First-principles data

Calculations on LiCaTl2 (#216) with PET-MAD-S 1.6 (machine-learned potential) yield a V/N of 25.3 Å³/atom.
When ZnS (10-layer polytype, P63mc) is measured, the volume is 19.76 Å³/atom (diffraction). Calculations on rock-salt ZnS (Fm-3m) with PBEsol yield a V/N of 15.8 Å³/atom.
When unstrained NaNO3 (R-3c) is measured, the volume is 12.28 Å³/atom (diffraction). Calculations on nitratine (NaNO3) (R-3c) (-3% biaxial strain in the (0001) plane) with r²SCAN yield a V/N of 11.8 Å³/atom.
With revPBE, we obtain for Pb2ZrTiO6 (#99) (remark: doubtful: it relaxed to a cell whose proportions differ from the given one's by over 8%) a V/N of 15.3 Å³/atom.
Calculations on Ta3Ni4 (#148) with PBE yield a V/N of 14.0 Å³/atom.
Calculations on PbTiO2S (#123) with SevenNet-l3i5 (machine-learned potential) yield a V/N of 15.6 Å³/atom.
Calculations on ordered MoS0.5Se1.5 (#44) (biaxial ε∥ = -1%, (010) plane) with rev-vdW-DF2 yield a V/N of 19.5 Å³/atom.
Calculations on Hf3Co2PtPb3 (#174) with PBE yield a V/N of 19.0 Å³/atom.
With LDA, we obtain for HfZrTiO6 (#156) a V/N of 10.0 Å³/atom.
With r²SCAN, we obtain for TaCu (P4/nmm) a V/N of 15.0 Å³/atom.
Experimentally, Na2CdSn (P63/mmc) has a volume of 27.25 Å³/atom (diffraction). Calculations on Na2CdSn (#194) with optB86b-vdW yield a V/N of 27.1 Å³/atom.
Calculations on Ag3Cu3Sn2 (#25) with PBEsol yield a V/N of 16.1 Å³/atom.
With r²SCAN, we obtain for ZnSnN2 (#156) a V/N of 13.6 Å³/atom.
With PBE, we obtain for CuPt-ordered GaAs0.5Sb0.5 (P = 1.5 GPa) a V/N of 26.2 Å³/atom.
Calculations on epsilon-FeSi (#198) with PBE yield a V/N of 11.1 Å³/atom.
With EAM (force field), we obtain for TiWAl4 (#38) (+1% uniaxial deformation along [001]) a V/N of 17.1 Å³/atom.
Calculations on In2GaP3 (P3m1) (+2% biaxial strain in the (0001) plane) with PBE yield a V/N of 25.3 Å³/atom.
With PBEsol, we obtain for ZrTiSn2S8 (C2/m) a V/N of 22.1 Å³/atom.
With r²SCAN, we obtain for Mg4S2SeTe (#156) a V/N of 26.0 Å³/atom.
With r²SCAN, we obtain for Ni5Hg4Ga (#83) a V/N of 14.5 Å³/atom.
Calculations on HfZrTi2O8 (#12) with PBEsol yield a V/N of 11.4 Å³/atom.
With PBE+D3(BJ), we obtain for SnPtS4 (#156) a V/N of 20.5 Å³/atom.
Calculations on Zr5CN4 (#87) with r²SCAN (remark: doubtful) yield a V/N of 12.3 Å³/atom.
With PW91, we obtain for W2RuIrO8 (#35) a V/N of 11.2 Å³/atom.